1. In2TlCsI4 [P2/m], V_In^{0} (site 1 of 2), calculated in a cell of 32 atoms: DFT (PBEsol) calculated largest spacing between adjacent energy levels near the Fermi level 1.902 eV, calculated HOMO-LUMO gap 0.000 eV
2. CsLiHgSe2 [Cmme]: B1WC calculated largest spacing between adjacent energy levels near the Fermi level 3.005 eV, calculated HOMO-LUMO gap 3.005 eV
3. europium thiosilicate [P2_1/m], Si_S^{0} (site 1 of 3), calculated in a cell of 28 atoms: HSEsol calculated largest spacing between adjacent energy levels near the Fermi level 0.471 eV, calculated HOMO-LUMO gap 0.457 eV, net spin magnetisation per cell 54 μ_B, largest atomic spin magnetic moment 6.703 μ_B
4. chalcopyrite copper gallium disulfide, Sc_Cu, 1 in every 10 substituted: r2SCAN+rVV10 calculated largest spacing between adjacent energy levels near the Fermi level 1.207 eV, calculated HOMO-LUMO gap 0.000 eV [experiment: undoped CuGaS2 (chalcopyrite, I-42d): band gap = 2.5 eV (298 K)]
5. TiBaS4 [C2/c], Zr_Ti, 1 in every 8 substituted: DFT-LDA calculated largest spacing between adjacent energy levels near the Fermi level 1.313 eV, calculated HOMO-LUMO gap 1.313 eV
6. Mg3S2Se [Cc]: hybrid DFT (HSE06) calculated largest spacing between adjacent energy levels near the Fermi level 4.068 eV, calculated HOMO-LUMO gap 4.068 eV
7. TiSr6O8 [Fm-3m], K_Sr, 1 in every 12 substituted: hybrid DFT (HSE06) (remark: doubtful: the run may have ended in a false, metastable or unconverged electronic or spin state) calculated largest spacing between adjacent energy levels near the Fermi level 4.026 eV, calculated HOMO-LUMO gap 0.000 eV, largest atomic spin magnetic moment 0.201 μ_B
8. Ba3OS2 [P-3m1], S_i^{0}, calculated in a cell of 24 atoms: HLE16 calculated largest spacing between adjacent energy levels near the Fermi level 2.838 eV, calculated HOMO-LUMO gap 2.838 eV
9. Ba3W2O9 [R-3m], Sc substituting for Ba (site 2 of 2), 1 in 6: r2SCANh calculated largest spacing between adjacent energy levels near the Fermi level 2.923 eV, calculated HOMO-LUMO gap 0.000 eV, largest atomic spin magnetic moment 0.278 μ_B
10. beta-gallium(II) selenide, Au_Ga, 1 in every 16 substituted: HSE06+D3(BJ) calculated largest spacing between adjacent energy levels near the Fermi level 0.646 eV [experiment: undoped GaSe (P63/mmc): band gap = 2.0 eV]
11. BiSrO3 [C2/c], Pb_Bi (site 2 of 2), 1 in every 8 substituted: r2SCAN+rVV10 calculated largest spacing between adjacent energy levels near the Fermi level 0.379 eV, calculated HOMO-LUMO gap 0.000 eV
12. H2Ti6O13 [C2/m], V_O^{0} (site 4 of 7), calculated in a cell of 42 atoms: hybrid DFT (HSE06) (remark: doubtful: the cell isn't fully relaxed) calculated largest spacing between adjacent energy levels near the Fermi level 2.772 eV, calculated HOMO-LUMO gap 1.651 eV, net spin magnetisation per cell 2 μ_B, largest atomic spin magnetic moment 0.702 μ_B
13. AlBNP [R3m], O_i^{0}, calculated in a cell of 64 atoms: rVV10 calculated largest spacing between adjacent energy levels near the Fermi level 0.973 eV, calculated HOMO-LUMO gap 0.973 eV
14. Zn2MgTe3 [Cmc2_1], Mg_Zn^{0} (site 1 of 2), calculated in a cell of 24 atoms: hybrid DFT (HSE06) calculated largest spacing between adjacent energy levels near the Fermi level 2.511 eV, calculated HOMO-LUMO gap 2.511 eV
15. ZnSr2O3 [Immm], P_O (next to 1 Zn), 1 in every 15 substituted: hybrid DFT (HSE06) calculated largest spacing between adjacent energy levels near the Fermi level 1.463 eV, calculated HOMO-LUMO gap 1.463 eV, net spin magnetisation per cell 1 μ_B, largest atomic spin magnetic moment 0.388 μ_B
16. HgCd2AsI3 [Pm], Au_Cd (site 2 of 2), 1 in every 8 substituted: DFT-LDA calculated largest spacing between adjacent energy levels near the Fermi level 0.710 eV, calculated HOMO-LUMO gap 0.000 eV
17. tungstic oxide [P2_12_12_1]: hybrid DFT (HSE06) calculated largest spacing between adjacent energy levels near the Fermi level 3.019 eV, calculated HOMO-LUMO gap 3.019 eV [experiment: WO3 (P21/c): band gap = 2.8 eV (approximate)]
18. TaNbO5 [C2], N substituting for O (site 2 of 6), 10% N: evGW@r2SCAN calculated largest spacing between adjacent energy levels near the Fermi level 1.676 eV, calculated HOMO-LUMO gap 1.557 eV
19. YHSe2, V_Se^{0} (4-fold site) in a sheet, calculated in a cell of 32 atoms: HSEsol calculated largest spacing between adjacent energy levels near the Fermi level 1.962 eV, calculated HOMO-LUMO gap 0.746 eV, net spin magnetisation per cell 0.000 μ_B, largest atomic spin magnetic moment 0.103 μ_B
20. Ti3GeO8 [Cmmm], V_Ti^{0} (site 2 of 2), calculated in a cell of 24 atoms: DFT (PBEsol) (remark: doubtful: the moment doesn't fit the electron count, so bands are partly filled on this k-mesh) calculated largest spacing between adjacent energy levels near the Fermi level 1.854 eV, calculated HOMO-LUMO gap 0.000 eV
21. Al8PAs3Sb4 [R3m], Sn_Sb (site 1 of 4), with 8.33% tin: TASK (remark: doubtful) calculated largest spacing between adjacent energy levels near the Fermi level 0.719 eV
22. Mo2S3Se [Pmc2_1], V_S^{0} (site 2 of 3), calculated in a cell of 24 atoms: HSE06+D3(BJ) calculated largest spacing between adjacent energy levels near the Fermi level 0.646 eV, calculated HOMO-LUMO gap 0.646 eV [experiment: Mo2S3Se (alloy, P63/mmc): optical gap = 1.79 eV (1 layer, photoluminescence)]
23. zinc cyanamide [I-42d], Cd_Zn, 1 in every 12 substituted: hybrid DFT (HSE06) calculated largest spacing between adjacent energy levels near the Fermi level 4.666 eV, calculated HOMO-LUMO gap 4.666 eV [experiment: undoped ZnCN2 (I-42d): band gap = 4.32 eV (indirect gap)]
24. MoSSe, Sb_Se in a sheet, 1 in every 12 substituted: HISS calculated largest spacing between adjacent energy levels near the Fermi level 1.079 eV, calculated HOMO-LUMO gap 0.809 eV, net spin magnetisation per cell 1 μ_B, largest atomic spin magnetic moment 0.369 μ_B
25. Au2AgCsSe2 [C2/m]: revTPSS calculated largest spacing between adjacent energy levels near the Fermi level 1.642 eV, calculated HOMO-LUMO gap 1.642 eV
26. CuK6Si2O8 [P-1], P_O (site 4 of 4), 1 in every 16 substituted: DD-PBE0 calculated largest spacing between adjacent energy levels near the Fermi level 3.293 eV, calculated HOMO-LUMO gap 3.293 eV, net spin magnetisation per cell 3 μ_B, largest atomic spin magnetic moment 0.746 μ_B
27. zinc telluride [Pmmn], Cd_Zn (site 1 of 2), 1 in every 12 substituted: DD-r2SCANH calculated largest spacing between adjacent energy levels near the Fermi level 2.337 eV, calculated HOMO-LUMO gap 2.337 eV [experiment: undoped ZnTe (zinc blende, F-43m): band gap = 2.25 eV]
28. Sc2MnTiO6 [R3]: hybrid DFT (HSE06) calculated largest spacing between adjacent energy levels near the Fermi level 3.406 eV, calculated HOMO-LUMO gap 3.406 eV, largest atomic spin magnetic moment 4.296 μ_B
29. Ge11Si [C2], Ga_Ge (site 1 of 6), 1 in every 44 substituted: hybrid DFT (HSE06) calculated largest spacing between adjacent energy levels near the Fermi level 0.657 eV, calculated HOMO-LUMO gap 0.000 eV
30. Sn2Cd2P3Sb [C2], Se_P (site 2 of 2), 1 in every 12 substituted: hybrid DFT (HSE06) calculated largest spacing between adjacent energy levels near the Fermi level 0.551 eV, calculated HOMO-LUMO gap 0.000 eV
31. CuN3C3H4Cl [P-1]: r2SCAN0 calculated largest spacing between adjacent energy levels near the Fermi level 4.730 eV, calculated HOMO-LUMO gap 4.730 eV
32. pyrite-type GeN2 [Pa-3]: evGW0@r2SCAN calculated largest spacing between adjacent energy levels near the Fermi level 3.978 eV, calculated HOMO-LUMO gap 3.978 eV